First-principles data

C6H8N2O3 (C2/c), at 3 GPa by HSE06+D3(BJ) -> computed minimum direct energy gap 4.448 eV
stannite Cu2ZnGeSe4 (I-42m) by PBE0-1/3 -> computed minimum direct energy gap 2.220 eV; vs lab value: Cu2ZnGeSe4 (I-4): band gap 1.38 eV (powder, diffuse reflectance)
C₃H₅NS₂ (P1̄) by rev-vdW-DF2 -> computed minimum direct energy gap 2.858 eV
C8H8OSe2 (P-1), at 1 GPa by DD-r2SCANH -> computed minimum direct energy gap 3.554 eV